First-principles data

DFT-PBE gives Fe3PtAl2 intermetallic (P-3m1, no. 164) a ΔE_f of -0.43 eV per atom.
r²SCAN+rVV10 predicts that rock-salt NaF has a net magnetic moment μ of 0.00 μ_B/atom.
DFT-HSE06 predicts that C1 N4 Th1 Zr1 (R3m, no. 160) has a theoretical electronic band gap of 2.57 eV.
r²SCAN, from the optical spectrum predicts that MgBi (P4/nmm) has a conduction-electron plasma energy of 7.36 eV.
DFT-r2SCAN gives the lithium strontium silicide Li8SrSi (R-3m, no. 166) a highest zone-centre vibrational wavenumber excluding the longitudinal-optical (LO) shift of 406 cm^-1, a minimum optical vibrational frequency of 66 cm^-1 and a frequency of Sr vibrating in phase with its periodic images of 64 cm^-1.
isotropic Eliashberg theory in PBEsol predicts that K2MgPb6 intermetallic (P-3m1, no. 164) has an isotropic Migdal–Eliashberg critical temperature of 1.8 K.
DFT-HSE06 gives hexagonal La2O2S (P-3m1) a high-frequency dielectric constant of 4.61, a minimum optical vibrational frequency of 105 cm^-1 and a phonon ω_max of 532 cm^-1. In experiments on it, the electronic permittivity is 4.67.
r²SCAN+rVV10 gives the yttrium beryllium bromide YBeBr (P-3m1, no. 164) a net magnetic moment μ of 0.00 μ_B/atom.
DFT-r2SCAN predicts that the calcium silver tantalum oxide Ca2AgTa3O10 (I-4m2, no. 119) has a minimum energy separation to the next conduction band for states near the CBM of 0.26 eV, a minimum VB1–VB2 splitting over states near the VBM of 0.00 eV, an energy of the lowest opposite-spin conduction state above the conduction band minimum of 0.00 eV and an energy separation between the VBM and the opposite-spin valence band edge of 0.00 eV.
isotropic Eliashberg theory in r²SCAN gives the lithium platinum telluride LiPtTe (F-43m, no. 216) a r2SCAN-based critical temperature within the isotropic Migdal–Eliashberg formalism of 2.0 K.
phonons alone in PBEsol, at 300 K, with spin-orbit coupling gives the platinum indium antimonide Pt2InSb (P-6m2, no. 187) a phonon contribution to the electrical resistivity at room temperature, including spin-orbit effects of 11.14 uOhm cm and an electron mean free path λ at room temperature (with SOC) of 10.5 nm.
DFT-r2SCAN gives the gallium aluminum antimonide Ga2AlSb3 (Imm2, no. 44) a net magnetic moment μ of 0.00 μ_B/atom.
r²SCAN+rVV10 predicts that the lithium copper arsenide Li2CuAs (P63/mmc, no. 194) has a net magnetic moment μ of 0.00 μ_B/atom.
DFT-HSE06 gives Al4 O9 Sb2 (Pbam, no. 55) a theoretical direct gap E_g^dir of 4.23 eV and a theoretical band gap with SOC of 4.12 eV.
DFT-PBEsol gives monoclinic AlNbO4 a net magnetic moment μ of 0.00 μ_B/atom.
linear response in PBEsol predicts that the lanthanum germanide LaGe5 (Immm, no. 71) has an electron-phonon coupling constant of 0.83.
r²SCAN+rVV10 gives Br5 Cd2 Cs2 I1 (I422, no. 97) a ρ of 4.92 g cm⁻³, an energy relative to the most stable decomposition products of 28 meV/atom and an atomization energy per atom of 2.72 eV per atom.
r²SCAN+D4 gives Bi2Ti2S5 (P-6m2) a volume of 21.7 Å³/atom.
DFT-r2SCAN gives Hf2 N2 S1 (Immm, no. 71) (remark: without LO-TO splitting) a highest phonon wavenumber at q = 0 (without LO–TO splitting) of 680 cm^-1.
HSE06, on the structure from r²SCAN predicts that the bismuth tantalum oxide Bi7Ta3O18 (C2/m, no. 12) has an ion-clamped dielectric constant from the HSE06 hybrid functional of 5.38.
DFT-r2SCAN gives the lutetium rhodium boride LuRh3B2 (P6/mmm, no. 191) a highest zone-centre vibrational wavenumber excluding the longitudinal-optical (LO) shift of 606 cm^-1, a minimum optical vibrational frequency of 70 cm^-1 and a frequency of Lu vibrating in phase with its periodic images of 74 cm^-1.
DFT-r2SCAN predicts that A15 Mo3Si (Pm-3n, no. 223) has a volume of 14.6 Å³/atom. When it is measured, the volume is 14.58 Å³/atom (diffraction).
DFT-PBEsol gives ThAl2 (P6/mmm) a net magnetic moment μ of 0.00 μ_B/atom.
Boltzmann equation in PET-OMat, on a structure that the potential relaxed and DFT didn't gives the tantalum ruthenium phosphide TaRuP (F-43m, no. 216) (temperature: 300) a relative weight of the Wigner coherence term in κ_lat at room temperature (BTE with an ML interatomic potential) of 1 %, a 4ph share of the total scattering rate of heat-carrying phonons at room temperature (phonon BTE with an ML potential) of 4 % and a thermal-conductivity-weighted median phonon mean free path at room temperature from the BTE with a machine-learning interatomic potential of 74.5 nm.
DFT-PBEsol gives Ca2PdPt intermetallic (Fm-3m, no. 225) a volume of 20.4 Å³/atom.
r²SCAN+rVV10 gives B1 S1 (P-3m1, no. 164) a conduction-band density of states effective mass of 2.54 m₀, a m*_e along the lightest axis of 0.37 m₀, an electron effective mass in the heaviest direction of 0.99 m₀, a vertical energy gap from the conduction band edge to the next band up of 0.80 eV, a hole DOS mass of 1.02 m₀ and a m_h* along the lightest direction of 0.26 m₀. When B1 S1 (R-3m) is measured, the hole mass is 0.93 m_e (in the basal plane, 295 K, micro-ARPES).
DFT-r2SCAN gives the zirconium beryllium boride ZrBeB (I41md, no. 109) a ρ of 5.24 g cm⁻³, an energy relative to the most stable decomposition products of 31 meV/atom, an atomization energy per atom of 5.84 eV per atom and a density of states at the Fermi energy of 0.41 per eV per atom.
r²SCAN+rVV10 gives K1 Na2 O4 P1 (P-1, no. 2) a static dielectric constant κ of 6.5.
DFT-r2SCAN gives the chromium boride Cr5B3 (I4/mcm, no. 140) a ΔE_f of -0.28 eV per atom. Experiment gives it a formation enthalpy of -248.9 kJ/mol (tetragonal, 298 K).
r²SCAN+rVV10 predicts that KMgHF2 (Pmma) has a net magnetic moment μ of 0.00 μ_B/atom.
DFT-r2SCAN predicts that the iridium aluminum silicide IrAlSi (F-43m, no. 216) has a theoretical electronic band gap of 0.00 eV.
DFT-r2SCAN predicts that the sodium aluminum fluoride NaAlF4 (P21/m, no. 11) (remark: without LO-TO splitting) has a highest phonon wavenumber at q = 0 (without LO–TO splitting) of 743 cm^-1.